Computed values

[DFT-PBEsol] HfRu₄Sc₂Ta [P4/mmm]: net moment = 0.0 μB per atom
[DFT (r2SCAN)] CaO₂Zr [P6₃/mmc]: net moment = 0.0 μB per atom
[DFT (r2SCAN)] InO₃Y [P6₃cm]: volume = 14 Å³ per atom [experiment: volume = 13.86 Å³/atom (diffraction)]
[DFT (r2SCAN)] Cu₂LaO₄ [Cmmm]: shear modulus = 45 GPa, Young's modulus = 120 GPa
[Boltzmann equation in PET-MAD, on a structure that the potential relaxed and DFT didn't, with Te's mass set to 209] PbTeO3 [P41], temperature: 300, mass of: Te, mass: 209.0: share of the lattice thermal conductivity that is tunnelling between modes at 300 K by the Boltzmann equation in a learned potential, with one element's mass changed = 47.00 %, share of the heat-carrying phonons' scattering that is by four-phonon collisions at 300 K by the Boltzmann equation in a learned potential, with one element's mass changed = 19.9 %, free path beyond which half of the heat is carried at 300 K by the Boltzmann equation in a learned potential, with one element's mass changed = 3.5 nm, lattice thermal conductivity along a at 300 K by the Boltzmann equation in a learned potential, with one element's mass changed = 0.65 W/(m K), lattice thermal conductivity along b at 300 K by the Boltzmann equation in a learned potential, with one element's mass changed = 0.65 W/(m K), lattice thermal conductivity along c at 300 K by the Boltzmann equation in a learned potential, with one element's mass changed = 0.62 W/(m K)
[DFT (r2SCAN)] Ca2OCl2 [P21/c]: density-of-states mass of the electrons = 0.45 mₑ, density-of-states mass of the holes = 10.04 mₑ, electrons' least distance to the next band, among the states near their edge = 0.70 eV, electron mass in the lightest direction = 0.42 mₑ, electron mass in the heaviest direction = 0.49 mₑ, distance from the electrons' edge to the other spin's = 0.00 eV
[DFT (r2SCAN)] SiO2 [Immm], (015) surface: work function = 6.2 eV [experiment: SiO2 (phase not stated): work function = 5 eV]
[a fit to the RPA's screening (on r²SCAN's bands)] BaGeSi [P3m1]: inverse range of the screening = 1.15 Å⁻¹
[DFT (r2SCAN)] Co₂CuHf₂LiSn₂ (0001) [R3m], non-spin-polarized (remark: may be polar): surface energy = 1.6 J/m²
[HSE06+D3] F₅IO [I4]: volume = 17 Å³ per atom
[DFT (r2SCAN)] Ag₂HgP₈ [P2₁/c]: net moment = 0.0 μB per atom
[DFT-PBEsol] C₄PSi₃ [P-43m]: energy of formation = 0.0 eV per atom
[Meep, on r²SCAN with the gap of HSE06] DyNO₂Ti [Pna2₁], gap: HSE06, wavelength: 193, period: 100, width: 30, height: 150: wire-grid extinction ratio at 193 nm = 33.7 dB, wire-grid transmittance at 193 nm = 28 %
[HSE06+D3] AsGaHI [P3m1]: energy of formation = -0.3 eV per atom
[phonons alone in r²SCAN, at 300 K] C₄Nb₃Ta [Cmmm]: mean free path of electrons at 300 K in r2SCAN = 3.4 nm
[r²SCAN+rVV10] AgCuSiTe₄Zn [I-4]: energy of formation = -0.2 eV per atom